{"compound": "CsCl-type RbI", "space_group": "#221", "system": "biaxial ε∥ = -2%, (001) plane", "measured": "unstrained RbI (rocksalt, Fm-3m): band gap 6.1 eV", "method": "HSE06@PBE", "theoretical smallest valence-to-conduction band gap at the same k-point [eV]": 4.791}
{"compound": "SnGe", "space_group": "#216", "system": "ε_biax = +3% in the (001) plane, all other strains zero", "method": "GFN1-xTB (tight binding)", "E_strain [meV per atom]": 21.01, "mean in-plane normal stress in the tension-positive convention [GPa]": 3.701}
{"compound": "Ag₂TaNbO₆", "space_group": "#146", "system": "biaxial ε∥ = +1.6%, (112̄0) plane", "method": "r2SCAN", "me* [mₑ]": 0.70}
{"compound": "SnPbSTe", "space_group": "#160", "method": "MACE-MPA-0 (machine-learned potential)", "C11 [GPa]": 42.32, "C12 [GPa]": 46.61, "C13 [GPa]": 6.92, "C33 [GPa]": 9.33, "C44 [GPa]": 8.12}